Calculated properties

With DFT (PBEsol), we obtain for Ti2W in I4/mmm, tetragonal (remark: without LO-TO splitting) a top optical phonon of 280 cm⁻¹. With SevenNet-l3i5 (machine-learned potential), we obtain for Ti3Rh5 in P4/mmm, tetragonal (remark: doubtful: it relaxed to a cell whose proportions differ from the given one's by over 8%; without LO-TO splitting) a top optical phonon of 292 cm⁻¹. With HSE12, we obtain for MgTiZn2 in Fm-3m, cubic (remark: without LO-TO splitting) a top optical phonon of 272 cm⁻¹. With HSE06 hybrid DFT, we obtain for MnIn in P6/mmm, hexagonal (remark: without LO-TO splitting) a top optical phonon of 231 cm⁻¹. Calculations on HgGa4As4Se in R3m with DFT (PBEsol) (remark: without LO-TO splitting) yield a top optical phonon of 267 cm⁻¹. Calculations on SrCuSi3 in I4mm, tetragonal with DFT (PBEsol) (remark: without LO-TO splitting) yield a top optical phonon of 374 cm⁻¹. With DFT (PBEsol), we obtain for Cu3Ag3Al2 in P-62m, hexagonal (remark: without LO-TO splitting) a top optical phonon of 312 cm⁻¹. With CHGNet 0.3.0 (machine-learned potential), we obtain for NbAs (niobium monoarsenide) in I4_1md, tetragonal (-1% biaxial strain in the (110) plane) (remark: without LO-TO splitting) a top optical phonon of 173 cm⁻¹. As measured, NbAs (I41md) has a highest zone-centre phonon of 268 cm⁻¹ (at room temperature, by Raman spectroscopy, on a single crystal).